DFT results

Task: estimate the DFT (r2SCAN) result for B2 C2 Mg1 [#58] (at a pressure of 10 GPa).
Answer: maximum first-shell bond length around magnesium 2.386 Å and volume change -6.879 %

Task: estimate the DFT (r2SCAN) result for Mg3 Se5 Zn2 [#119] (remark: without LO-TO splitting).
Answer: highest optical phonon frequency at Γ 345 cm-1

Q: What does PET-MAD-S 1.6 (machine-learned potential) give for HfMoNb2Ge2 [I4mm]?
A: The formation energy is -0.4 eV atom⁻¹.

Q: What does DFT (r2SCAN) give for Ba10 Ca1 La1 [#139]?
A: The volume is 60 Å³ per atom.

Task: estimate the rVV10 result for ReSeTe [P3m1].
Answer: volume 23 Å³ per atom

Task: estimate the DFT-PBEsol result for Cl1 Li4 N1 [#166].
Answer: calculated band gap 1.7 eV

Q: What does DFT (r2SCAN) give for zinc selenide (uniaxial [110] strain of +2.25%, laterally clamped) (remark: without LO-TO splitting)?
A: The highest optical phonon frequency at Γ is 199 cm-1.
In experiments on unstrained ZnSe (zincblende, F-43m), the highest zone-centre phonon is 207 cm⁻¹ (Raman scattering).

Q: What does DFT-PBEsol give for Cd3 Mg3 S2 Se4 [#156]?
A: The lowest Γ-point phonon frequency excluding acoustic modes (imaginary reported as negative) is 23.62 cm-1.

Q: What does hybrid DFT (HSE06) give for Ga2 In1 P3 [#21]?
A: The calculated smallest valence-to-conduction band gap at the same k-point is 2.006 eV.

Task: estimate the SCAN result for HfAuIn [F-43m].
Answer: formation energy -0.7 eV atom⁻¹

Q: What does hybrid DFT (HSE06) give for Ba2 Hf1 S2 Se2 [#139] (+1.2% biaxial strain parallel to (001)) (remark: without LO-TO splitting)?
A: The highest optical phonon frequency at Γ is 319 cm-1.

Q: What does MACE-MPA-0 (machine-learned potential) give for Ag1 In2 Li1 [#225]?
A: The volume is 20 Å³ per atom.